First-principles data

| Formula | Space group | Case | Method | Remark | Result | expt. |
|---|---|---|---|---|---|---|
| Si3Ge5 | Cm | - | GGA-PBEsol | - | a-axis lattice constant 14.66 Å; b-axis length 3.938 Å; c-axis lattice parameter 6.808 Å; cell angle beta (conventional cell) 117.6 deg | - |
| FeRu2Si | Fm-3m | - | GGA-PBEsol | - | total magnetic moment per atom 0.95 Bohr magnetons per atom | - |
| Al2GeSiO7 | Cm | - | GGA-PBE | - | a-axis lattice constant 6.431 Å; b-axis length 7.890 Å; c-axis lattice parameter 4.969 Å; theoretical density 3.734 g/cc; mean nearest-neighbour distance 1.714 Å; average nearest-neighbor distance around Ge (CN = 4) 1.809 Å | - |
| Zn3SeTe2 | P3m1 | - | r²SCAN | - | ΔH_f -0.63 eV atom⁻¹ | - |
| InSc4N5 | I4/m | - | GGA-PBE | - | harmonic mean of the directional hole effective masses 0.438 m_0 | - |
| CrMoN2 | P3m1 | - | vdW-DF | doubtful | density of states N(E) averaged over approximately E_F ± 0.4 eV 0.629 states/eV per atom | - |
| TiSi | Cmmm | (010) surface, 4.1 Å film | r²SCAN | - | work function Φ 3.60 eV | - |
| Ge2Y2Te5 | P-3m1 | neutral Te vacancy (next to 3 Y), calculated in a cell of 36 atoms | DFT-LDA | doubtful | total spin moment per cell 0.000 μB | - |
| EuGe2-type BaSi2(11-20) surface | - | slab thickness = 4.0 Å | GGA-PBEsol | - | work function Φ 3.35 eV | - |
| perovskite NiKF3 | - | - | GGA-PBE | not the ground state | largest local spin magnetic moment μ_spin 1.742 μB | ordered moment = 1.9 μB (perovskite, for Ni, neutron diffraction) |
| TiZrPb2O6 | P4mm | In replacing Pb (site 2 of 2), 1-in-8 replacement | GGA-PBE | doubtful | calculated maximum gap around the Fermi energy 0.768 eV | - |
| SnSrO3 | Imma | - | PBEsol+D3(BJ) | - | calculated maximum gap around the Fermi energy 1.712 eV; calculated gap between the highest occupied and lowest unoccupied levels 1.712 eV | SnSrO3 (Pnma): band gap = 3.93 eV |
| Al2Ga3InP6 | P-4m2 | neutral Al vacancy, 24-atom simulation cell, with respect to the elemental phases | PET-OMat-S (machine-learned potential) | - | formation enthalpy 4.70 eV | - |
| NbHf2TaSi4 | Pmmm | - | r²SCAN | - | density of states N(E) averaged over approximately E_F ± 0.4 eV 0.459 states/eV per atom | - |
| TiO2-II(100) surface | Pbcn | slab thickness = 9.2 Å | HSE03 | - | electron affinity (EA) 5.09 eV | TiO2 (phase not stated): electron affinity = 3.9 eV |
| TaAgO3 | R-3c | - | SevenNet-l3i5 (machine-learned potential) | - | atomic volume 12.5 A^3/atom | TaAgO3 (R3c): volume = 12.10 Å³/atom (diffraction) |
| SnGeSi | P3m1 | neutral Ge vacancy (next to 1 Ge and 3 Sn), calculated in a cell of 24 atoms | PW91 | - | density of states N(E) averaged over approximately E_F ± 0.4 eV 0.212 states/eV per atom | - |
| Mo2WTa | P2/m | Ti replacing W, dopant: Ti, 25% | r²SCAN | - | density of states N(E) averaged over approximately E_F ± 0.4 eV 0.551 states/eV per atom | - |
| Zn3Si2GeP6 | P31m | - | SevenNet-l3i5 (machine-learned potential) | - | ΔH_f -0.19 eV atom⁻¹ | - |
| ZrSi2(001) surface | Fddd | slab thickness = 4.5 Å | RPBE | - | work function Φ 3.48 eV | ZrSi2 (Cmcm): work function = 3.9 eV |
| Si5Ge3 | P-43m | - | GGA-PBEsol | - | maximum zone-centre phonon frequency ω_max of the modelled cell 465.4 cm⁻¹ | - |
| SnS2 | - | neutral S-on-Sn antisite in a sheet, calculated in a cell of 36 atoms | GGA-PBEsol | - | electron affinity (EA) 5.26 eV | - |
| Hf2SrBaO6(100) surface | I-42m | slab thickness = 8.7 Å | SevenNet-0 (machine-learned potential) | - | surface energy γ 1.18 J m-2 | - |
| InAl5N2P4 | Pm | - | PBE0 | - | calculated band gap E_g 2.05 eV | - |